Compound, Symmetry, Case, lab value, Theory, Remark, Volume per atom [Å3/atom]
sudovikovite (PtSe2), -, +1% uniaxial strain along [11-20], unstrained PtSe2 (P-3m1): volume = 20.18 Å³/atom (diffraction), LDA, doubtful: it relaxed to a cell whose proportions differ from the given one's by over 8%, 19
W3VSi2C6, P3m1, -, -, r²SCAN+SOC, -, 12
Y2PdSi, Amm2, -, -, rev-vdW-DF2, -, 22
MgS, P42/mnm, -, MgS (Fm-3m): volume = 17.61 Å³/atom (diffraction), LDA, -, 23
hexagonal C40 TiSi2, -, -, TiSi2 (Fddd): volume = 14.14 Å³/atom (diffraction), r²SCAN, -, 14
BaSrCa2O2Te2, P3m1, +1.2% biaxial strain in the (0001) plane, -, r²SCAN, -, 30
Li2BaCaSb2, P-3m1, -, -, optB88-vdW, -, 28
CuAg2C3N3S3, Cm, -, -, PET-OMAD-S (machine-learned potential), -, 20